Calculated properties

When CO2 in R-3m (at 6 GPa) is calculated with rVV10, the cell volume per atom is 11 Å³/atom. When CO2 (Pa-3) at ambient pressure is measured, the volume is 14.82 Å³/atom (150 K, diffraction).